crystal & symmetry & case & functional & calculated band gap [eV] & expt. \\
\hline
Pd2SiGeS6 & Cm & - & B3PW91 & 2.6 & - \\
SrTe & P63/mmc & at 3 GPa & LDA & 1.4 & SrTe (Fm-3m) at ambient pressure: smallest direct gap = 3.6 eV (optical spectroscopy) \\
HgBr2 & Cmc21 & - & HISS & 3.9 & band gap = 3.5 eV (end member of Hg(BrxI1-x)2) \\
Zn4MgO5 & I-4m2 & - & HSE06 & 2.8 & Mg0.2Zn0.8O (wurtzite, P63mc): band gap = 3.58 eV (film, 300 K, UV-Vis transmittance and reflectance) \\
Sr4GeSI2 & P2/m & - & optB88-vdW & 0.2 & - \\
InPd9Sb2 & P-3m1 & +4.5% shear strain between [0001] and [1-100] & r2SCAN & 0.0 & - \\
Ti2P & P-62m & - & PBEsol & 0.0 & - \\
Cd2Be2SeTe3 & Amm2 & - & HSE06 & 1.8 & - \\
SnGe2Si3N8 & R-3m & - & HSE06 & 3.3 & - \\
Mg4AsPN6 & Cm & - & RS-DDH & 5.1 & - \\
MgSiN2 & R3m & on the lattice of MgGeN2 & MGGAC & 2.0 & unstrained MgSiN2 (wurtzite-type superstructure, orthorhombic, Pna21): band gap = 5.6 eV (powder, X-ray absorption and emission spectroscopy) \\
CuZrGe & P-62m & - & HSE06 & 0.0 & - \\
AlNi4PdP & P4/mmm & - & r2SCAN+rVV10 & 0.0 & - \\
K2SrO2 & C2/m & - & HLE16 & 1.4 & - \\
CuNiRhZr & Pmmm & +4.5% uniaxial strain along [001] & SG4 & 0.0 & - \\
HgCs2GeSe4 & I-42m & - & B1WC & 2.6 & - \\
cubic CaGeO3 perovskite & Pm-3m & - & optB88-vdW & 0.6 & - \\
Pb3Au6Nb2Ta & Cmmm & on the lattice of TaNb2Au6Ga3 & HSEsol & 0.0 & - \\
HgCd2S2Se & I-4m2 & - & EV93 & 1.0 & - \\
InMo4C2As & P-6m2 & - & PBEsol & 0.0 & - \\
InLiSe2 & P-4m2 & on the lattice of LiGaSe2 & HSE06 & 2.5 & unstrained InLiSe2 (orthorhombic, Pna21): band gap = 2.86 eV (direct) \\
Au2Ti3Ta & Amm2 & - & LDA & 0.0 & - \\
VS2 & R-3m & +1.6% biaxial strain in the (0001) plane, other dimensions held & LDA & 0.0 & - \\
PdNiSn4 & R-3m & - & r2SCAN & 0.0 & - \\